Compound & Symmetry & System & Method & Remark & Result & measured \\
\hline
triclinic Ag₄Hg₃Sn₂Se₉ & No. 1 & - & hybrid DFT (HSE06) & - & theoretical energy band gap 1.00 eV & - \\
CsPd4TeSe & Amm2 & - & DFT (r2SCAN) & - & E_f -0.50 eV/atom & - \\
(100)-oriented triclinic Rh₄SnBi₄Sb₃ surface & No. 1 & sites: 1 & RPA, on RPBE's structures & - & RPA adsorption energy of O 0.85 eV; RPA adsorption energy of OH 0.08 eV; E_ads(O) − E_ads(OH) (RPA) 0.77 eV & - \\
Ta6B4C5 & C2/m & no spin & DFT (r2SCAN) & - & ρ_calc 12.95 g cm⁻³; atomisation energy per atom 7.94 eV/atom; DOS at EF 0.241 per eV per atom & - \\
tetragonal SrLaCu₂Ge₂N₂ & No. 99 & - & DFT (r2SCAN) & - & theoretical energy band gap 0.00 eV & - \\
U3Ni3Sb4 & I-43d & - & r2SCAN+rVV10 & - & ρ_calc 11.05 g cm⁻³; E_hull (compound itself excluded from the hull) -109 meV per atom; atomisation energy per atom 5.02 eV/atom & - \\
monoclinic MgZn₈GeF₂₀ & No. 12 & - & hybrid DFT (HSE06) & - & average volume per atom 12.1 Å³/atom & - \\
tetragonal Sc₈C₅F₃ & No. 115 & - & DFT (r2SCAN) & - & E_f -1.58 eV/atom & - \\
Sc2W7 & I4/mmm & - & r2SCAN+rVV10 & - & magnetic moment per atom 0.00 μB/atom & - \\
rhombohedral LaAuO₂ & No. 166 & - & DFT (r2SCAN) & - & bulk modulus 106 GPa & - \\
monoclinic ordered Na₀.₄Li₀.₆FeO₂ & No. 11 & - & r2SCAN+U+rVV10 & - & shear modulus G 83 GPa; elastic modulus 206 GPa & - \\
TlSrO2 & R-3m & - & DFT (r2SCAN) & - & average volume per atom 16.8 Å³/atom & - \\
CoMnTe2 & P-3m1 & (02-21) surface & DFT (r2SCAN) & - & E_surf 0.46 J m⁻² & - \\
(112)-oriented orthorhombic Zn₄In surface & No. 63 & - & DFT (r2SCAN) & - & E_surf 0.52 J m⁻² & - \\
tetragonal MnNi₃Pt₄ & No. 139 & - & DFT (r2SCAN) & - & shear modulus G 95 GPa; elastic modulus 248 GPa & - \\
rhombohedral Sr₂NCl (strontium nitride chloride) & No. 166 & - & r2SCAN+rVV10 & - & average volume per atom 22.7 Å³/atom & volume = 22.81 Å³/atom (diffraction) \\
cubic LiTa₃Os₄ & No. 229 & - & DFT (r2SCAN) & - & ρ_calc 17.91 g cm⁻³; E_hull (compound itself excluded from the hull) 72 meV per atom; atomisation energy per atom 7.57 eV/atom; DOS at EF 0.22 per eV per atom & - \\
trigonal Ni₃Sn₂Ir₄Te₆ & No. 164 & - & r2SCAN+rVV10 & - & shear modulus G 41 GPa; elastic modulus 110 GPa & - \\
rhombohedral Na₂BaPb₂TeSe₃ & No. 160 & - & r2SCAN+rVV10 & with spin-orbit coupling & E_hull (compound itself excluded from the hull) 53 meV per atom & - \\
(010)-oriented triclinic Rb₂CaZn₂Si₂H₁₀ surface & No. 2 & - & DFT (r2SCAN) & - & ionisation energy 4.42 eV & - \\
tetragonal BeSiN₂ (beryllium silicon nitride) & No. 92 & Cu at an interstitial site & r2SCAN, against HSE06's band edges & - & donor level below the CBM 1.42 eV; deepest defect level measured from the nearest band edge 1.42 eV; defect acceptor level above the valence band edge 4.97 eV & - \\
rhombohedral Sr₃IrO₆ & No. 148 & - & r2SCAN+rVV10 & - & E_f -2.31 eV/atom & - \\
Ni2Ir & Cmcm & - & DFT (r2SCAN) & - & bulk modulus 253 GPa & - \\
cubic Ho₃Sb₅O₁₂ & No. 217 & - & DFT (r2SCAN) & - & self-trapping energy for holes 0.72 eV; energy of the self-trapped hole level above the valence band maximum 1.76 eV & - \\
monoclinic YB₃O₆ (yttrium metaborate) & No. 15 & - & DFT (r2SCAN) & - & E_f -2.90 eV/atom & - \\
rhombohedral Sr₂YN₂ & No. 166 & - & r2SCAN+rVV10 & - & theoretical energy band gap 0.00 eV & - \\
monoclinic GdCu₈Cd₃GaGe₃Te₄Se₁₂ & No. 6 & - & DFT (r2SCAN) & - & ρ_calc 5.84 g cm⁻³; E_hull (compound itself excluded from the hull) 53 meV per atom; atomisation energy per atom 3.36 eV/atom & - \\
orthorhombic V₃C & No. 63 & - & DFT (r2SCAN) & - & bulk modulus 259 GPa & - \\
MgTi3Ta2C6 & C2/m & - & DFT (r2SCAN) & - & bulk modulus 256 GPa & - \\
AgV2F7 & P-1 & (10-1) surface & DFT (r2SCAN) & - & CO adsorption energy with the functional used in this calculation -1.05 eV; internal bond length r of CO(ads) 1.138 Å & - \\
ZrNb2Cl6 & P-1 & (03-1) surface & r2SCAN+rVV10 & - & E_surf 0.26 J m⁻² & - \\
monoclinic La₅W₂O₁₂ & No. 12 & - & r2SCAN+U & - & shear modulus G 60 GPa; elastic modulus 159 GPa & - \\